{"compound": "MnAu2Ag6", "space_group": "P-1", "system": "-2% uniaxial strain along [100]", "method": "v2-sregTM", "density of states within about 0.2 eV of the Fermi level [states/eV per atom]": 0.343, "spin polarisation near the Fermi level [%]": -17.73, "largest spin moment on one atom [μB]": 4.022}
{"compound": "Pb3Cd2Sn3S8", "space_group": "Cm", "method": "DFT (r2SCAN)", "remark": "doubtful: it includes the strain energy of another functional's geometry", "formation energy [eV/atom]": -0.56}
{"compound": "tetragonal Cr4N3", "space_group": "I4/mmm", "method": "DFT (r2SCAN)", "volume [Å³/atom]": 10.0}
{"compound": "hexagonal F4O2Os", "space_group": "P6_1", "method": "DD-RSH-CAM", "computed band gap [eV]": 6.07}
{"compound": "hexagonal Co6PtRh", "space_group": "P-6m2", "method": "DFT-PBEsol", "formation energy [eV/atom]": -0.03}
{"compound": "orthorhombic AsCuPSr2", "space_group": "Cmc2_1", "method": "SevenNet-0 (machine-learned potential)", "shear modulus (Hill average) [GPa]": 19.63, "Young's modulus (Hill average) [GPa]": 50.85, "Poisson's ratio (Hill average)": 0.295, "longitudinal speed of sound in a polycrystal [km/s]": 3.958, "transverse speed of sound in a polycrystal [km/s]": 2.133, "elastic Debye temperature [K]": 237.7}
{"compound": "TaCoAg", "space_group": "Cmcm", "system": "-1.6% uniaxial strain along [010]", "method": "DFT (r2SCAN)", "density of states within about 0.2 eV of the Fermi level [states/eV per atom]": 0.604, "energy relative to the unstrained cell [meV/atom]": 2.133, "uniaxial stress, positive in tension [GPa]": -2.621}
{"compound": "cubic ordered LaP0.5As0.5", "space_group": "Fd-3m", "method": "PET-OMat-S (machine-learned potential)", "shear modulus (Hill average) [GPa]": 38.27, "Young's modulus (Hill average) [GPa]": 96.59, "highest zone-centre vibration of the computed cell [cm⁻¹]": 243.8, "energy relative to the R-3m order [meV/atom]": -0.018, "Poisson's ratio (Hill average)": 0.262, "longitudinal speed of sound in a polycrystal [km/s]": 4.623}
{"compound": "triclinic CH7F5N6O2S", "space_group": "P-1", "system": "under an applied pressure of 1 GPa", "method": "HSE06+D3(BJ)", "remark": "doubtful", "mean electron effective mass [m_e]": 8.81}
{"compound": "Pt2B", "space_group": "Pnnm", "method": "DFT (r2SCAN)", "lattice constant b [Å]": 5.631, "lattice constant c [Å]": 3.286, "density [g/cm³]": 16.91, "mean distance to the nearest neighbour [Å]": 2.158, "shortest distance from Pt to its first shell of neighbours [Å]": 2.158, "longest distance from Pt to its first shell of neighbours [Å]": 2.176}
{"compound": "monoclinic Ge5S5SeSn", "space_group": "Pm", "method": "DFT-PBEsol", "mean distance from the Ge site to its 6 nearest neighbours [Å]": 2.724}
{"compound": "triclinic BC2Mo2Sc2", "space_group": "P1", "method": "SevenNet-0 (machine-learned potential)", "volume [Å³/atom]": 13.8}
{"compound": "LaLuO3", "space_group": "P3m1", "system": "+1.5% uniaxial strain along [11-20]", "method": "DFT (r2SCAN)", "remark": "doubtful", "mean electron effective mass [m_e]": 1.21}
{"compound": "tetragonal AuPdTi", "space_group": "I4mm", "method": "r2SCAN+rVV10", "density of states within about 0.2 eV of the Fermi level [states/eV per atom]": 0.460, "mean Fermi velocity [10⁵ m/s]": 4.074}
{"compound": "rhombohedral lithium thioantimonite", "space_group": "R-3", "system": "+2% biaxial (0001) strain at constant perpendicular cell length", "method": "DFT (r2SCAN)", "mean electron effective mass [m_e]": 1.01}
{"compound": "wolframite-type magnesium molybdate", "method": "rMGGAC", "median energy of the optical transitions [eV]": 6.318}
{"compound": "CoTiAl6", "space_group": "P-6m2", "method": "EAM (force field)", "remark": "doubtful: it relaxed to a cell whose proportions differ from the given one's by over 8%", "elastic constant C11 [GPa]": -36.71, "elastic constant C12 [GPa]": 184.8, "elastic constant C13 [GPa]": 50.15, "elastic constant C33 [GPa]": 142.6, "elastic constant C44 [GPa]": 1.75}
{"compound": "hexagonal CdHfO6Sc2", "space_group": "P-6m2", "method": "mBEEF", "reflectance at 589 nm [%]": 11.00, "refractive index at 589 nm": 1.992, "extinction coefficient at 589 nm": 0.024, "refractive index at 193 nm": 2.317, "extinction coefficient at 193 nm": 1.139}
{"compound": "body-centered cubic lead", "system": "uniaxially strained by -0.5% along [001]", "method": "DFT (r2SCAN)", "computed band gap [eV]": 0.00, "lab value": "unstrained Pb (phase not stated): band gap = 0 eV (a metal, no gap)"}
{"compound": "rhombohedral Al5As4B2Sb3", "space_group": "R3m", "method": "PET-OMat-S (machine-learned potential)", "bulk modulus [GPa]": 65}
{"compound": "rhombohedral ordered Ge0.25Sn0.75S1.75Se0.25", "space_group": "R3m", "method": "MACE-MPA-0 (machine-learned potential)", "bulk modulus [GPa]": 45}
{"compound": "cubic PdPtTi6", "space_group": "Pm-3", "method": "DFT (r2SCAN)", "volume [Å³/atom]": 16.0}
{"compound": "B2 PtTi", "space_group": "Pm-3m", "method": "DFT-PBEsol", "density of states within about 0.2 eV of the Fermi level [states/eV per atom]": 1.359, "mean Fermi velocity [10⁵ m/s]": 4.073}
{"compound": "trigonal Ba3FeO9Sn2", "space_group": "P-3m1", "method": "sX-LDA", "computed band gap [eV]": 0.00}
{"compound": "orthorhombic Cl3In2Na", "space_group": "Immm", "method": "DFT (LDA)", "mean electron effective mass [m_e]": 0.37}
{"compound": "monoclinic Mg2O8Si2Sn", "space_group": "C2/m", "system": "at the lattice parameters of Mg2SnGe2O8", "method": "evGW0@r2SCAN", "computed band gap [eV]": 5.77}
{"compound": "C6H4F8N2O6", "space_group": "P-1", "system": "+0.8% biaxial strain in the (100) plane", "method": "r2SCAN+rVV10", "remark": "doubtful", "hole mass (harmonic mean over directions) [m_e]": 5.227}
{"compound": "RbBr3", "space_group": "R-3m", "system": "on the lattice of KBr3", "method": "WC", "elastic constant C11 [GPa]": 14.45, "elastic constant C12 [GPa]": 20.91, "elastic constant C13 [GPa]": 19.68, "elastic constant C33 [GPa]": 28.44, "elastic constant C44 [GPa]": -2.15}
{"compound": "triclinic C10H10Cl2HgN6O2", "space_group": "P-1", "system": "under an applied pressure of 1.5 GPa", "method": "rVV10", "volume [Å³/atom]": 10.2, "lab value": "C10H10Cl2HgN6O2 (P-1) at ambient pressure: volume = 11.54 Å³/atom (298 K, diffraction)"}
{"compound": "Ca2ScIn3O8", "space_group": "Cm", "method": "MACE-MPA-0 (machine-learned potential)", "volume [Å³/atom]": 12.9}
{"compound": "rhombohedral Al5As7Ga2", "space_group": "R3m", "method": "DFT-PBEsol", "volume [Å³/atom]": 22.9}
{"compound": "trigonal Fr2H6Hf", "space_group": "P-3m1", "method": "hybrid DFT (HSE06)", "computed smallest direct gap [eV]": 3.318, "shear modulus (Hill average) [GPa]": 7.21, "Young's modulus (Hill average) [GPa]": 17.90, "elastic constant C11 [GPa]": 27.26, "elastic constant C12 [GPa]": 9.12, "elastic constant C13 [GPa]": 5.80}